compound & space group & experimental value & method & result \\
\hline
ThOF2 & P63/mmc & ThOF2 (phase not stated): density 9.1 g/cm³ & hybrid DFT (HSE06) & calculated smallest direct gap 7.19 eV; mass density 9.19 g/cm3; formation energy with respect to competing phases 46 meV atom⁻¹ \\
defect chalcopyrite HgAl2Te4 & - & density 5.81 g/cm³ (defect chalcopyrite (uncertain)) & HSEsol & calculated smallest direct gap 1.95 eV; calculated band gap with SOC 1.63 eV; mass density 5.75 g/cm3; formation energy with respect to competing phases -29 meV atom⁻¹ \\
HeCs2SiF6 & #139 & - & r2SCAN0 & calculated smallest direct gap 10.07 eV; mass density 3.30 g/cm3; formation energy with respect to competing phases 44 meV atom⁻¹ \\
dilead trioxide (Pb2O3) & #14 & - & hybrid DFT (HSE06) & calculated smallest direct gap 2.17 eV \\
Rb2AgBiBr6 & #225 & - & hybrid DFT (HSE06) & calculated smallest direct gap 3.22 eV \\
MnPtF8 & #5 & - & r2SCAN+U & calculated smallest direct gap 1.56 eV \\
BaAg2SiS4 & #23 & BaAg2SiS4 (I-42m): smallest direct gap 2.7 eV (powder, diffuse reflectance) & hybrid DFT (HSE06) & calculated smallest direct gap 2.27 eV \\
CsTaS3 & #36 & - & hybrid DFT (HSE06) & calculated smallest direct gap 1.26 eV \\
RbBiF4 & P4/mmm & - & DFT (r2SCAN) & calculated smallest direct gap 5.41 eV \\
Ti3Pd4Sb4 & #215 & - & DFT (PBE) & calculated smallest direct gap 0.57 eV \\
Pb2YF7 & C2/c & - & r2SCANh & calculated smallest direct gap 5.85 eV; calculated band gap with SOC 5.39 eV; mass density 7.50 g/cm3; formation energy with respect to competing phases 25 meV atom⁻¹ \\
strontium magnesium tungstate (Sr2MgWO6) & #87 & optical gap 3.6 eV (onset of absorption, approximate) & hybrid DFT (HSE06) & calculated smallest direct gap 4.58 eV; mass density 6.45 g/cm3; formation energy with respect to competing phases -46 meV atom⁻¹ \\
magnesium bichromate (MgCr2O7) & #84 & - & DFT (PBE) & calculated smallest direct gap 2.54 eV \\
Li2CO3 & Cc & Li2CO3 (C2/c): optical gap 7.5 eV (roughly, between 7.1 and 7.6 eV by the onset's assumed shape, at 295 K, by reflection electron energy loss spectroscopy); Li2CO3 (monoclinic, C2/c): density 2.11 g/cm³ (298 K) & r2SCAN0 & calculated smallest direct gap 8.75 eV; mass density 2.31 g/cm3; formation energy with respect to competing phases 66 meV atom⁻¹ \\
tetragonal Ruddlesden-Popper Sr3Hf2O7 & - & - & r2SCANh & calculated smallest direct gap 5.30 eV; calculated band gap with SOC 5.12 eV; mass density 6.92 g/cm3; formation energy with respect to competing phases 27 meV atom⁻¹ \\
Hg2SiO3(CO3) & #26 & - & hybrid DFT (HSE06) & calculated smallest direct gap 3.57 eV \\
Rb2AgRuBr6 & #164 & - & DFT (r2SCAN) & calculated smallest direct gap 0.52 eV \\
rocksalt cadmium monosulfide & #225 & CdS (hexagonal, P63mc): band gap 2.42 eV & DFT (PBE) & calculated smallest direct gap 1.59 eV \\
potassium manganese trichloride (KMnCl3) & #74 & - & r2SCAN+U & calculated smallest direct gap 4.60 eV \\
LiGe3SbTe5 & #160 & - & hybrid DFT (HSE06) & calculated smallest direct gap 1.07 eV \\
K2Au2Sn & Fdd2 & - & DFT (r2SCAN) & calculated smallest direct gap 0.59 eV \\
indium sesquitelluride (In2Te3) & #44 & In2Te3 (F-43m): smallest direct gap 1.14 eV (298 K), density 5.75 g/cm³ & HSEsol & calculated smallest direct gap 0.94 eV; mass density 5.78 g/cm3; formation energy with respect to competing phases 9 meV atom⁻¹ \\
CdNi3O4 & #223 & - & hybrid DFT (HSE06) & calculated smallest direct gap 1.79 eV \\
ordered Cs0.5RbNa0.5WO4 & #164 & - & hybrid DFT (HSE06) & calculated smallest direct gap 6.59 eV \\
RbTl(SO4)2 & #155 & - & hybrid DFT (HSE06) & calculated smallest direct gap 3.92 eV \\
RbMnCrSe2 & Cccm & - & hybrid DFT (HSE06) & calculated smallest direct gap 1.78 eV \\
Cu2HgS2 & #5 & - & hybrid DFT (HSE06) & calculated smallest direct gap 1.49 eV \\
Tl2PtSnS4 & #140 & - & hybrid DFT (HSE06) & calculated smallest direct gap 1.85 eV \\
Lu2(O2)3 & #194 & - & hybrid DFT (HSE06) & calculated smallest direct gap 4.49 eV \\
Li2Al4O7 & #12 & - & DFT (r2SCAN) & calculated smallest direct gap 6.86 eV \\
La3Ag3Sb4 & #220 & - & hybrid DFT (HSE06) & calculated smallest direct gap 0.90 eV \\
PdICl & #14 & - & hybrid DFT (HSE06) & calculated smallest direct gap 1.70 eV \\